{"formula": "monoclinic Ge2ZrTiO8", "sg": "P2", "case": "ε_biax = -1.5% in the (001) plane", "xc": "rigid-ion Morse (force field)", "atomic volume [Å³ per atom]": 11.5}
{"formula": "B1 cesium bromide", "case": "ε_biax = -4.5% in the (001) plane", "xc": "MACE-MPA-0 (machine-learned potential)", "atomic volume [Å³ per atom]": 45.9}
{"formula": "Hf3Nb2C5", "sg": "I4/mmm", "xc": "PET-MAD-S 1.6 (machine-learned potential)", "atomic volume [Å³ per atom]": 11.9}
{"formula": "Pb2FeNbO6", "sg": "P4/mmm", "xc": "PBEsol", "atomic volume [Å³ per atom]": 12.4}
{"formula": "cubic NiCu2Al", "sg": "F-43m", "case": "3 GPa", "xc": "WC", "atomic volume [Å³ per atom]": 11.5}
{"formula": "orthorhombic PtCuAl", "sg": "Fmmm", "xc": "PBE", "atomic volume [Å³ per atom]": 16.1}
{"formula": "rhombohedral GaInAsBi", "sg": "R3m", "xc": "PBE", "atomic volume [Å³ per atom]": 31.5}
{"formula": "calcite-type indium borate", "case": "ε_biax = -1% in the (0001) plane", "xc": "PET-MAD-S 1.6 (machine-learned potential)", "atomic volume [Å³ per atom]": 10.4, "expt.": "unstrained InBO3 (R-3c): volume 10.36 Å³/atom (296 K, diffraction)"}
{"formula": "monoclinic Rb2GeS3", "sg": "C2/m", "case": "ε_biax = +0.5% in the (100) plane", "xc": "MACE-MPA-0+D3(BJ) (machine-learned potential)", "atomic volume [Å³ per atom]": 30.7, "expt.": "unstrained Rb2GeS3 (C2/m): volume 30.40 Å³/atom (296 K, diffraction)"}
{"formula": "orthorhombic ScAlN2", "sg": "Pna21", "case": "9 GPa", "xc": "PBE", "atomic volume [Å³ per atom]": 11.4}
{"formula": "tetragonal HZO", "sg": "P-4m2", "case": "ε_biax = +2.4% in the (001) plane", "xc": "PBE", "atomic volume [Å³ per atom]": 11.9}
{"formula": "orthorhombic HfWO5", "sg": "Pmn21", "case": "ε_biax = -1% in the (010) plane", "xc": "PET-OMat-S (machine-learned potential)", "atomic volume [Å³ per atom]": 14.4}
{"formula": "hexagonal Ca2SSe", "sg": "P-6m2", "xc": "PET-OMat-S (machine-learned potential)", "atomic volume [Å³ per atom]": 30.4}
{"formula": "orthorhombic MgCuSe2", "sg": "Pmn21", "xc": "PET-OMat-S (machine-learned potential)", "atomic volume [Å³ per atom]": 23.8}
{"formula": "full-Heusler MnNi2Ge", "case": "5 GPa", "xc": "SevenNet-0 (machine-learned potential)", "atomic volume [Å³ per atom]": 11.8}
{"formula": "tetragonal LiBeAs", "sg": "P4/nmm", "xc": "WC", "atomic volume [Å³ per atom]": 14.2, "expt.": "volume 14.57 Å³/atom (diffraction)"}
{"formula": "orthorhombic tantala", "sg": "Pbam", "xc": "PBEsol", "atomic volume [Å³ per atom]": 17.4, "expt.": "Ta2O5 (Pmmm): volume 12.73 Å³/atom (diffraction)"}
{"formula": "monoclinic Co3Cu2", "sg": "C2/m", "xc": "PBEsol", "atomic volume [Å³ per atom]": 10.9}
{"formula": "cubic Fe7Co", "sg": "Im-3m", "case": "ε_biax = -1.2% in the (001) plane", "xc": "PBEsol", "atomic volume [Å³ per atom]": 10.8}
{"formula": "4H-silicon carbide", "case": "ε_biax = -1.2% in the (0001) plane", "xc": "r2SCAN", "atomic volume [Å³ per atom]": 10.2, "expt.": "unstrained SiC (R3m): volume 10.35 Å³/atom (diffraction)"}
{"formula": "chalcopyrite cadmium silicon arsenide", "sg": "I-42d", "case": "ε_biax = +1.5% in the (001) plane", "xc": "PBE+D3(BJ)", "atomic volume [Å³ per atom]": 24.3}
{"formula": "rock salt titanium nitride", "sg": "Fm-3m", "xc": "r2SCAN", "atomic volume [Å³ per atom]": 9.5, "expt.": "volume 9.51 Å³/atom (diffraction)"}
{"formula": "ScGaN2", "sg": "R-3m", "xc": "PW91", "atomic volume [Å³ per atom]": 10.6}
{"formula": "Ba2OBr2", "sg": "Cmmm", "xc": "RPBE", "atomic volume [Å³ per atom]": 33.0}